Computed values

According to HSE06 hybrid DFT, KSbP2S6 (P2_1) has a calculated band gap of 3.11 eV. When KSbP2S6 (P21) is measured, the optical gap is 2.9 eV (give or take 0.1, at room temperature, by diffuse reflectance, on a powder).

At the HSEsol level, orthorhombic PbBaO3 shows a calculated band gap of 0.61 eV.

According to HSE06 hybrid DFT, CdAg2SiTe3Se (Cm) has a calculated band gap of 1.09 eV.

At the HSE06+D3 level, HgZnS2 (mercury zinc sulfide) (P-4m2) shows a calculated band gap of 1.64 eV.

According to HSE06 hybrid DFT, NaGd4S5 (sodium gadolinium sulfide) (I4/m) has a calculated band gap of 0.00 eV.

According to HSE06 hybrid DFT, CaCdO2 (Pmma) has a calculated band gap of 2.24 eV. Experimentally, Cd0.5Ca0.5O (alloy, Fm-3m) has an optical gap of 2.83 eV.

At the G0W0 with spin-orbit coupling level, TaAl3Sr3Si2O14 (P321) shows a calculated band gap of 7.49 eV.

According to r2SCAN meta-GGA, La8Ge5S (I-4) has a calculated band gap of 0.00 eV.

At the DD-r2SCANH with spin-orbit coupling level, MgPo (F-43m) shows a calculated band gap of 1.71 eV.

At the r2SCAN+rVV10 level, Ga4SbP3 (Amm2) shows a calculated band gap of 0.47 eV.

According to HSE06 hybrid DFT, Mg4ZnO5 (magnesium zinc oxide) (C2/m) has a calculated band gap of 5.40 eV.

At the DD-r2SCANH with spin-orbit coupling level, Sr7SnB6O18 (R-3) shows a calculated band gap of 7.63 eV.

According to HSE06 hybrid DFT, Cs2TlRuF6 (cesium thallium ruthenium fluoride) (Fm-3m) has a calculated band gap of 2.70 eV.

At the DD-r2SCANH with spin-orbit coupling level, RuMo2Se4 (P-1) shows a calculated band gap of 0.71 eV. When RuMo2Se4 (Chevrel phase, R-3) is measured, the band gap is 1.3 eV.

At the DD-r2SCANH with spin-orbit coupling level, Y2ZrO5 (yttrium zirconium oxide) (C2/c) shows a calculated band gap of 5.86 eV.

At the HSE06 hybrid DFT level, K2AsS3 (P2_1/c) shows a calculated band gap of 2.90 eV.

According to TASK, Rb2PtC2 (rubidium platinum carbide) (P-3m1) has a calculated band gap of 1.77 eV.

At the HSE06 hybrid DFT level, PbTiO4 (I41md) shows a calculated band gap of 2.52 eV.

At the HSE06 hybrid DFT level, orthorhombic ZrSrO3 (Pnma) shows a calculated band gap of 5.33 eV.

According to G0W0 from HSE06 with spin-orbit coupling, BaLa4Ti4O15 (barium lanthanum titanium oxide) (P3c1) (start: HSE06) has a calculated band gap of 5.15 eV. Experimentally, BaLa4Ti4O15 (P-3c1) has a band gap of 3.85 eV (powder, diffuse reflectance onset).

At the DD-RSH-CAM with spin-orbit coupling level, Ga2TeSe2 (I4_1md) shows a calculated band gap of 2.88 eV.

According to DD-r2SCANH with spin-orbit coupling, NbTiSbO6 (P-1) has a calculated band gap of 3.80 eV.

At the HSE06 hybrid DFT level, LiGeNbO5 (Pnma) shows a calculated band gap of 5.25 eV.

At the r2SCAN meta-GGA level, ZrPd6Zn intermetallic (P4/mmm) shows a calculated band gap of 0.00 eV.